GGA-PBEsol run on MnFe3Ni2Ge2 (space group Fmmm, orthorhombic) finished: a = 6.853 Å, lattice parameter b = 7.162 Å, lattice parameter c = 7.467 Å, mass per unit volume = 8.793 g cm⁻³, average nearest-neighbour interatomic distance = 2.478 Å
r²SCAN run on InAl3PSb3 (space group R3m, rhombohedral) finished: a = 8.601 Å, lattice parameter c = 10.59 Å, mass per unit volume = 4.349 g cm⁻³, average nearest-neighbour interatomic distance = 2.548 Å
r²SCAN run on GaAl2N3 (space group Imm2, orthorhombic), -2% isotropic strain within the (001) plane finished: a = 3.059 Å, lattice parameter b = 9.177 Å, lattice parameter c = 4.499 Å, mass per unit volume = 4.357 g cm⁻³, average nearest-neighbour interatomic distance = 1.884 Å, distance from nitrogen to the closest atom in its first coordination shell = 1.872 Å
r²SCAN run on SrRhNiGa2 (space group I-4m2, tetragonal) finished: a = 4.157 Å, lattice parameter c = 10.79 Å, mass per unit volume = 6.923 g cm⁻³, average nearest-neighbour interatomic distance = 2.592 Å
r²SCAN run on Ge7Si (space group Cm, monoclinic) finished: a = 13.23 Å, lattice parameter b = 3.989 Å, lattice parameter c = 6.909 Å, mass per unit volume = 4.963 g cm⁻³, average nearest-neighbour interatomic distance = 2.429 Å, interaxial angle β in the conventional cell = 100.0 °
r²SCAN run on CdHfN2 (space group R-3m), +0.8% biaxial strain in the (0001) plane finished: a = 3.312 Å, lattice parameter c = 16.18 Å, mass per unit volume = 10.34 g cm⁻³, average nearest-neighbour interatomic distance = 2.285 Å, distance from cadmium to the closest atom in its first coordination shell = 2.469 Å, maximum first-shell bond length around cadmium = 2.469 Å
GGA-PBEsol run on CaMg2Sb2 (space group P-3m1, trigonal), +3% isotropic strain within the (0001) plane finished: a = 4.782 Å, lattice parameter c = 7.314 Å, mass per unit volume = 3.808 g cm⁻³, average nearest-neighbour interatomic distance = 2.974 Å, distance from calcium to the closest atom in its first coordination shell = 3.274 Å, maximum first-shell bond length around calcium = 3.274 Å [observed: unstrained CaMg2Sb2 (Al2CaSi2 type, P-3m1): density = 3.95 g/cm³ (direct density measurement); unstrained CaMg2Sb2 (P-3m1): a = 4.66, c = 7.58 Å (diffraction)]
r²SCAN run on Hf3As4 (space group I-43d, cubic) finished: a = 8.109 Å, mass per unit volume = 10.40 g cm⁻³, average nearest-neighbour interatomic distance = 2.752 Å, average bond length from Hf to its 8 closest atoms = 2.807 Å
r²SCAN run on BeTe (space group P4_2/mnm, tetragonal) finished: a = 6.883 Å, lattice parameter c = 4.012 Å, mass per unit volume = 4.774 g cm⁻³, average nearest-neighbour interatomic distance = 2.428 Å [observed: BeTe (F-43m): density = 5.09 g/cm³]
r²SCAN+D3(BJ) run on Hf2TiSe6 (space group C2/m) finished: a = 16.45 Å, lattice parameter b = 3.692 Å, lattice parameter c = 7.638 Å, mass per unit volume = 6.540 g cm⁻³, average nearest-neighbour interatomic distance = 2.607 Å, interaxial angle β in the conventional cell = 105.8 °
r²SCAN run on MgTaRu2 (space group Fm-3m, cubic) finished: a = 6.220 Å, mass per unit volume = 11.24 g cm⁻³, average nearest-neighbour interatomic distance = 2.693 Å
r²SCAN run on Co2B (space group I4/mcm), +1.6% biaxial strain in the (001) plane finished: a = 4.999 Å, lattice parameter c = 4.192 Å, mass per unit volume = 8.160 g cm⁻³, average nearest-neighbour interatomic distance = 2.123 Å, distance from cobalt to the closest atom in its first coordination shell = 2.136 Å, maximum first-shell bond length around cobalt = 2.681 Å [observed: unstrained Co2B (I4/mcm): a = 5.014, c = 4.219 Å (Guinier powder XRD), density = 8100 kg/m³]
r²SCAN run on LaNiAl (space group P-62m, hexagonal) finished: a = 7.119 Å, lattice parameter c = 4.116 Å, mass per unit volume = 6.193 g cm⁻³, average nearest-neighbour interatomic distance = 2.773 Å
r²SCAN run on AgAlSiTe4 (space group I-4) finished: a = 6.165 Å, lattice parameter c = 11.47 Å, mass per unit volume = 5.129 g cm⁻³, average nearest-neighbour interatomic distance = 2.591 Å, average bond length from Te to its 3 closest atoms = 2.663 Å
r²SCAN run on Li2BaGeO4 (space group I-42m) finished: a = 5.392 Å, lattice parameter c = 7.150 Å, mass per unit volume = 4.598 g cm⁻³, average nearest-neighbour interatomic distance = 1.958 Å
r²SCAN run on AlBN2 (space group R3m, rhombohedral), at a pressure of 15 GPa finished: a = 2.794 Å, lattice parameter c = 27.51 Å, mass per unit volume = 3.524 g cm⁻³, average nearest-neighbour interatomic distance = 1.630 Å, distance from nitrogen to the closest atom in its first coordination shell = 1.502 Å, maximum first-shell bond length around nitrogen = 1.844 Å
HSE run on CdAs2 (space group I4_122, tetragonal) finished: a = 8.062 Å, lattice parameter c = 4.707 Å, mass per unit volume = 5.694 g cm⁻³, average nearest-neighbour interatomic distance = 2.532 Å, distance from arsenic to the closest atom in its first coordination shell = 2.434 Å, maximum first-shell bond length around arsenic = 2.727 Å [observed: a = 7.954, c = 4.678 Å (tetragonal, 300 K), density = 5.64 g/cm³ (tetragonal)]
r²SCAN run on Cs3RbBr4 (space group Cmmm, orthorhombic), uniaxial strain ∥ [001]: +3% finished: a = 10.02 Å, lattice parameter b = 14.43 Å, lattice parameter c = 5.257 Å, mass per unit volume = 3.515 g cm⁻³, average nearest-neighbour interatomic distance = 3.576 Å, distance from cesium to the closest atom in its first coordination shell = 3.608 Å
r²SCAN run on D019 Ni3In, +4.5% isotropic strain within the (11-20) plane finished: a = 5.425 Å, lattice parameter c = 4.373 Å, mass per unit volume = 9.034 g cm⁻³, average nearest-neighbour interatomic distance = 2.494 Å, distance from nickel to the closest atom in its first coordination shell = 2.469 Å, maximum first-shell bond length around nickel = 2.959 Å [observed: unstrained Ni3In (γ, D0_19, P63/mmc): a = 5.332, c = 4.234 Å]
r²SCAN+D3(BJ) run on 1T-SiTe2, uniaxial strain ∥ [11-20]: +1% finished: a = 3.769 Å, lattice parameter c = 6.729 Å, mass per unit volume = 5.635 g cm⁻³, average nearest-neighbour interatomic distance = 2.705 Å, distance from silicon to the closest atom in its first coordination shell = 2.705 Å, maximum first-shell bond length around silicon = 2.714 Å [observed: unstrained SiTe2 (phase not stated): density = 4.39 g/cm³]
r²SCAN+rVV10 run on HfZrPtSe6 (space group P3m1, trigonal), +1% isotropic strain within the (0001) plane finished: a = 3.782 Å, lattice parameter c = 17.73 Å, mass per unit volume = 7.093 g cm⁻³, average nearest-neighbour interatomic distance = 2.631 Å, distance from hafnium to the closest atom in its first coordination shell = 2.675 Å, maximum first-shell bond length around hafnium = 2.677 Å
HSE run on GaAl3As2PSb (space group Pm), -0.5% biaxial strain in the (001) plane finished: a = 7.013 Å, lattice parameter b = 4.045 Å, lattice parameter c = 7.066 Å, mass per unit volume = 3.979 g cm⁻³, average nearest-neighbour interatomic distance = 2.445 Å, distance from arsenic to the closest atom in its first coordination shell = 2.446 Å
r²SCAN run on Ni2Ge (space group P63/mmc), -2% biaxial strain in the (0001) plane finished: a = 3.900 Å, lattice parameter c = 5.113 Å, mass per unit volume = 9.369 g cm⁻³, average nearest-neighbour interatomic distance = 2.353 Å, distance from germanium to the closest atom in its first coordination shell = 2.252 Å, maximum first-shell bond length around germanium = 2.589 Å [observed: unstrained Ni2Ge (NiAs type, P63/mmc): a = 3.96 Å]
r²SCAN run on TaMo6 (space group R-3m), +1% biaxial strain in the (0001) plane finished: a = 4.527 Å, lattice parameter c = 19.03 Å, mass per unit volume = 11.16 g cm⁻³, average nearest-neighbour interatomic distance = 2.696 Å, distance from tantalum to the closest atom in its first coordination shell = 2.744 Å, maximum first-shell bond length around tantalum = 2.775 Å